DFT results

rhombohedral Bi2Se3 in R-3m, -1.5% uniaxial strain along [0001] | r2SCAN+D3(BJ) (remark: without LO-TO splitting) | highest phonon wavenumber at q = 0 (without LO–TO splitting) 183 1/cm [expt.: Bi2Se3 (R-3m): highest zone-centre phonon 178 cm⁻¹ (at 4 K, by Raman scattering, on a single crystal)]
orthorhombic Hf2TaNbC4 in Cmmm, no. 65 | PBEsol+DMFT | max. long-lived d moment (PM state) 0.065 Bohr magnetons | largest equal-time local magnetic moment of any d shell 1.652 Bohr magnetons | QP mass enhancement 1.024